First-principles data

compound	space group	case	theory	remark	result	measured
monoclinic Mg₂Sb₂O₇	C2/m	-	DFT-HSE06	-	transverse elastic wave velocity in the polycrystal 2.891 km/s; Debye temperature (elastic) 402.8 K	-
orthorhombic MgSe₂	Pnnm	-	DFT-PBEsol	-	average volume per atom 22.8 Å³ per atom	-
cubic TaPtAl	F4̄3m	-	DFT (LDA)	-	hole eff. mass (directional harmonic avg.) 0.190 m_0	-
cubic ScNbCo₄	F4̄3m	-	PET-OMat-S (machine-learned potential)	-	polycrystalline longitudinal elastic wave velocity v_l 5.837 km/s; transverse elastic wave velocity in the polycrystal 3.151 km/s; Debye temperature (elastic) 445.5 K	-
NiAs-type ScTe	P63/mmc	+3% uniaxial strain along [11-20]	DFT-HSE06	-	wavenumber of the lowest-lying optical phonon at the Brillouin zone centre (negative if imaginary) 119.3 cm⁻¹	-
hexagonal diamond Si	-	-1.5% (0001) biaxial strain	PET-OMat-S (machine-learned potential)	without LO-TO splitting	ω_max(Γ) 517 cm⁻¹	unstrained Si (4-layer polytype, P63/mmc): highest zone-centre phonon = 516 cm⁻¹ (powder, Raman at room temperature)
monoclinic Y₆In₂GaP₃	C2/m	+1% (010) biaxial strain	DFT-r2SCAN	-	average DOS within approximately ±0.4 eV of the Fermi level 0.441 states/eV per atom; total energy per atom referenced to zero strain 1.995 meV/atom; mean in-plane normal stress in the tension-positive convention 1.236 GPa	-
monoclinic Sn₂S₃	C2/m	-	HSE12s	-	calculated bandgap 0.00 eV	Sn2S3 (Pnma): band gap = 1.1 eV
orthorhombic Ca₃SnF₂	Cmcm	+0.8% (001) biaxial strain	DFT-r2SCAN	without LO-TO splitting	ω_max(Γ) 407 cm⁻¹	-
half-Heusler MgPtSb	-	+1% (110) biaxial strain	HSE12s	-	calculated bandgap 0.00 eV	-
monoclinic Ca₂TaO₃	C2/m	-	HSEsol	doubtful: a missing or small moment may come from starting with too little spin, or none	average DOS within approximately ±0.4 eV of the Fermi level 0.170 states/eV per atom	-
orthorhombic K₂CaH₃F	Immm	-0.5% (001) biaxial strain	DFT-PBEsol	-	average volume per atom 18.8 Å³ per atom	-
rhombohedral ordered Cd₀.₅Hg₀.₂₅Zn₀.₂₅S	R3m	uniaxially strained by +1% along [11̄00]	PET-OMat-S (machine-learned potential)	-	wavenumber of the lowest-lying optical phonon at the Brillouin zone centre (negative if imaginary) 27.08 cm⁻¹	-
trigonal Se	P3121	+0.75% uniaxial strain along [1-100]	r2SCAN+D3(BJ)	doubtful: it relaxed to a cell whose proportions differ from the given one's by over 8%	wavenumber of the lowest-lying optical phonon at the Brillouin zone centre (negative if imaginary) 105.9 cm⁻¹	-
tetragonal ordered In₀.₈Al₀.₂Sb	I4̄m2	shear strain of +1.5% between the [110] and [001] directions	DFT-PBEsol	without LO-TO splitting	ω_max(Γ) 299 cm⁻¹	-
monoclinic ordered Cs₁.₅Rb₀.₅LiP	Pm	+3% strain along the [100] axis, no transverse cell relaxation	DFT-HSE06	-	calculated E_g (direct) 1.517 eV	-